Calculated properties

Task: estimate the LDA result for orthorhombic Ta2NbVSi4 [Pmmm].
Answer: D(E) averaged from about 0.2 eV below to about 0.2 eV above E_F 0.526 states/eV per atom

Task: estimate the r2SCAN result for trigonal ordered Si0.5Ge0.25Sn0.25 [P3m1] (-3% isotropic strain within the (0001) plane).
Answer: D(E) averaged from about 0.2 eV below to about 0.2 eV above E_F 0.233 states/eV per atom, strain energy E_s 16.95 meV per atom and ⟨σ_∥⟩ (tension positive) -3.934 GPa

Q: What does PBEsol give for orthorhombic Ti3MoN2 [Imm2] ([010] axis strained uniaxially by -0.75%)?
A: The D(E) averaged from about 0.2 eV below to about 0.2 eV above E_F is 0.683 states/eV per atom, the strain energy E_s is 0.701 meV per atom and the stress along the uniaxial loading direction (positive for tension) is -2.367 GPa.

Measurements on Ag (Fm-3m) find a volume of 17.06 Å³/atom (diffraction).
Q: What does SevenNet-0 (machine-learned potential) give for bcc silver?
A: The volume is 18.1 Å³ per atom.

Q: What does r²SCAN+D3(BJ) give for orthorhombic CSi2O6 [C222] (remark: doubtful: it includes the strain energy of another functional's geometry)?
A: The formation energy is -2.19 eV/atom.

Experimentally, SiC (27-layer polytype, R3m) has a volume of 10.34 Å³/atom (diffraction).
Task: estimate the PBEsol result for hexagonal silicon carbide (SiC) [P63/mmc].
Answer: volume 8.3 Å³ per atom

Q: What does LDA+SOC give for ThAl2 [P6/mmm] (-1.2% uniaxial strain along [0001])?
A: The D(E) averaged from about 0.2 eV below to about 0.2 eV above E_F is 0.237 states/eV per atom and the Fermi-surface average of v_F is 4.216 10⁵ m/s.

Task: estimate the r2SCAN result for monoclinic MnFeGe2 [P21] ([100] axis strained uniaxially by -0.8%).
Answer: net magnetic moment μ 1.07 μB/atom

Task: estimate the LDA result for rhombohedral SbScSeTe2 [R3m].
Answer: single-crystal elastic constant C44 33.68 GPa and ν_VRH 0.238

Task: estimate the LDA result for dhcp copper ([11-20] axis strained uniaxially by +1%) (remark: without LO-TO splitting).
Answer: ω_max(Γ) 275 1/cm

Experimentally, InGaP2 (alloy, F-43m) has a band gap of 1.9 eV (295 K).
Q: What does PBE give for InGaP2 [Cm]?
A: The computed direct band gap is 1.127 eV.

Q: What does LDA give for rhombohedral Ag2BiPO6 [R3]?
A: The volume is 12.1 Å³ per atom.